First-principles data

LAK gives Sr8RuIr3 [Pm-3m] a V/N of 33.2 Å3/atom.
DFT-PBEsol predicts that antifluorite Na2O has a V/N of 14.1 Å3/atom. Experiment gives it a volume of 14.25 Å³/atom (diffraction).
PET-MAD-S 1.6 (machine-learned potential) gives Zn2P [C2/m] a V/N of 15.9 Å3/atom.
SevenNet-0 (machine-learned potential) predicts that BeZnCdTe3 [Cc] has a V/N of 29.0 Å3/atom.